Crystal	Space group	expt.	Method	Result
yttrium tungsten nitride YWN₃	Ama2, #40	-	PBEsol	cell volume per atom 15 Å³/atom
rhombohedral TiBaO₃	R3m, #160	TiBaO3 (P4mm): thermal conductivity 4.8 W/(m K) (250 K), thermal conductivity 5.5 W/(m K) (in the basal plane, 300 K, steady state), thermal conductivity 2.7 W/(m K) (single crystal, along c, 295 K, scanning thermal microscopy)	r2SCAN	lowest zone-centre optic mode frequency (negative when imaginary) 171.1 cm⁻¹; average lattice thermal conductivity at 300 K 7.114 W m⁻¹ K⁻¹; κph(300 K) perpendicular to the c axis 7.316 W m⁻¹ K⁻¹; κph ∥ c at 300 K 6.710 W m⁻¹ K⁻¹; Tr(κL)/3 at 300 K with zero isotopic mass variance 7.144 W m⁻¹ K⁻¹